Computed values

AgSnSb2 (space group Cmmm)
functional: mBEEF
mean magnitude of the group velocity on the Fermi surface: 8.808 10⁵ m/s

Cd4SSeTe2 (space group R3m), (0001) biaxial strain, ε = +1%
functional: hybrid DFT (HSE06)
length of lattice vector a: 4.490 Å
c lattice constant: 43.31 Å
mass density: 5.376 g cm⁻³
average nearest-neighbor distance ⟨d_NN⟩: 2.686 Å
smallest first-neighbour distance of selenium: 2.656 Å
d_max from Se to its first coordination shell: 2.711 Å

SnPb3F4Br4 (space group Cm), -0.8% axial strain in the [010] direction
functional: rVV10
V/N: 26.8 Å³/atom

B4P3N (space group Imm2), (010) biaxial strain, ε = +2%
functional: v2-sregTM
computed minimum direct band gap: 0.832 eV

Na3LiBr4 (space group Pm-3m)
functional: PET-OMAD-S (machine-learned potential)
K_0: 22 GPa

B1 indium(III) arsenide, (001) biaxial strain, ε = -2%
functional: GFN1-xTB (tight binding)
V/N: 18.7 Å³/atom
experiment: unstrained InAs (F-43m): volume = 27.79 Å³/atom (diffraction)

AgGa3 (space group P4/mmm)
functional: rSCAN
computed energy band gap: 0.00 eV

In2CoNiSb2 (space group R3m), (10-10) biaxial strain, ε = +0.5%
functional: DFT (PBEsol)
computed energy band gap: 0.00 eV

W4RhAl5 (space group P4/m)
functional: DFT (LDA)
mean density of states in a window of roughly ±0.2 eV centred on E_F: 0.597 states/eV per atom

SnGe4 (space group R3m), under 3 GPa
functional: DFT (LDA)
computed energy band gap: 0.00 eV

orthorhombic tin(II) sulfide (space group Pnma), under 4.5 GPa
functional: DFT (r2SCAN)
remark: without LO-TO splitting
highest Γ-point phonon frequency: 299 1/cm

Zr3Te2Se (space group R32)
functional: DFT (LDA)
lowest optical-branch frequency at the BZ center (negative for an imaginary mode): 114.1 1/cm

Ti2AgAl3 (space group Cmmm), (010) biaxial strain, ε = +0.75%
functional: DFT (PBEsol)
V/N: 15.9 Å³/atom

nickel(II) orthosilicate (space group Fd-3m), (110) biaxial strain, ε = -1.6%
functional: DFT (PBEsol)
remark: without LO-TO splitting
highest Γ-point phonon frequency: 821 1/cm
experiment: unstrained Ni2SiO4 (spinel, Fd-3m): highest zone-centre phonon = 849 cm⁻¹ (Raman)

Nb2WAl3 (space group R-3m)
functional: hybrid DFT (HSE06)
computed energy band gap: 0.00 eV

Zr3NiO (space group Cmcm), (010) biaxial strain, ε = +0.75%
functional: DFT (r2SCAN)
lowest optical-branch frequency at the BZ center (negative for an imaginary mode): 89.38 1/cm

BaZnTe2O7 (space group Ama2), (001) biaxial strain, ε = -3%
functional: hybrid DFT (HSE06)
length of lattice vector a: 5.384 Å
cell length b: 15.06 Å
c lattice constant: 7.400 Å
mass density: 6.310 g cm⁻³
average nearest-neighbor distance ⟨d_NN⟩: 1.972 Å
smallest first-neighbour distance of barium: 2.759 Å
experiment: BaZnTe2O7 (Ama2): a = 5.55, b = 15.316, c = 7.31 Å (296 K, diffraction, on the paper's own axes)

Mo2SiP (space group Pmn2_1)
functional: DFT (r2SCAN)
mass density: 7.114 g cm⁻³
average nearest-neighbor distance ⟨d_NN⟩: 2.486 Å
length of lattice vector a: 3.197 Å
cell length b: 5.671 Å
c lattice constant: 6.462 Å
average distance from the Si site to its 8 nearest neighbors: 2.572 Å

MoGeC2 (space group P3m1), in the MoSiC2 lattice
functional: DFT (LDA)
mean density of states in a window of roughly ±0.2 eV centred on E_F: 0.376 states/eV per atom

Lu3InC2F4 (space group Cm)
functional: DFT (PBEsol)
K_0: 95 GPa

NaTaOCl4 (space group C2), (100) biaxial strain, ε = -1.6%
functional: HSE06+D3(BJ)
V/N: 21.4 Å³/atom

SrPtAs (space group P-6m2)
functional: DFT (r2SCAN)
phonon-limited in-plane resistivity ρ_ab at room temperature: 24.63 uOhm cm
phonon-limited resistivity along the c axis at room temperature: 211.1 uOhm cm
λ_e-ph: 0.706
mean free path l_e of conduction electrons at room temperature: 4.292 nm

SnSi3Ge3C (space group Cm)
functional: hybrid DFT (HSE06)
V/N: 19.5 Å³/atom

K3Ag3P2 (space group R-3m)
functional: r²SCAN+D4
total (electronic + ionic) dielectric constant: 11.9